DFT results

compound, symmetry, system, functional, remark, result, measured
A15 Nb3Ge, Pm-3n, -, LAK, doubtful, density of states within about 0.4 eV of the Fermi level 0.989 states/eV per atom, -
NbS2, -, sheet, LDA, -, density of states within about 0.2 eV of the Fermi level 0.863 states/eV per atom, -
CaCl2, -, "sheet, bilayer, 0° twist, Cl atop Cl", optB88-vdW, -, calculated smallest direct gap 5.824 eV, -
tetragonal ordered Mg0.5Zn0.25Cd0.25Te, P-4m2, 1:1 superlattice, PBE, -, volume 34.3 Å³/atom, -
CdBr2, -, "sheet, bilayer, parallel stacking, Br above subsurface Br", HSEsol, -, calculated smallest direct gap 4.206 eV, -
Bi2SeTe2, -, "sheet, 2L, θ = 180°, Te atop Se", rev-vdW-DF2, -, calculated band gap 0.51 eV, -
monoclinic ordered NbMo0.5W0.5SSe3, Pm, 2:2 superlattice, PBE, -, density of states within about 0.4 eV of the Fermi level 0.445 states/eV per atom, -
trigonal ordered Al0.5Ga0.5As, P3m1, 3:3 superlattice, PBEsol, doubtful, volume 22.8 Å³/atom, -
hexagonal ordered Hg0.5Mg0.5S, P6_3mc, -, PBEsol, -, hole mass (harmonic mean over directions) 0.289 m_e, -
cubic Au, Fm-3m, -, RPBE+D3, -, volume 18.4 Å³/atom, "volume = 16.88 Å³/atom (293 K, diffraction)"
hexagonal LaCeBr6, P-6, -, PBE, -, density 4.914 g/cm³; mean distance to the nearest neighbour 3.075 Å; lattice constant a 8.181 Å; lattice constant c 4.422 Å; mean distance from Br to its 11 nearest neighbours 3.506 Å, -
trigonal CoNiAsP, P-3m1, 2:2 superlattice, SevenNet-0 (machine-learned potential), -, shear modulus (Hill average) 31.39 GPa; Young's modulus (Hill average) 88.61 GPa; elastic constant C11 236.9 GPa; elastic constant C12 193.6 GPa; elastic constant C13 126.4 GPa; elastic constant C33 184.8 GPa, -
Co4Mn2TiSb, P4/nmm, 2 + 2 superlattice, PET-OMat-S (machine-learned potential), -, shear modulus (Hill average) 80.99 GPa; Young's modulus (Hill average) 206.2 GPa; Poisson's ratio (Hill average) 0.273; longitudinal speed of sound in a polycrystal 5.618 km/s; transverse speed of sound in a polycrystal 3.140 km/s; elastic Debye temperature 442.4 K, -
cubic perovskite CsSnCl3, -, -, PBEsol, -, electron effective mass 0.13 m_e, -
L12 Fe3Pt, Pm-3m, -, PBEsol, -, density 12.18 g/cm³; mean distance to the nearest neighbour 2.595 Å; lattice constant a 3.670 Å; mean distance from Pt to its 8 nearest neighbours 2.595 Å, a = 3.76 Å (cP4)
orthorhombic NbWGe2Si2, Cmmm, -, PBEsol, -, density of states within about 0.4 eV of the Fermi level 0.288 states/eV per atom, -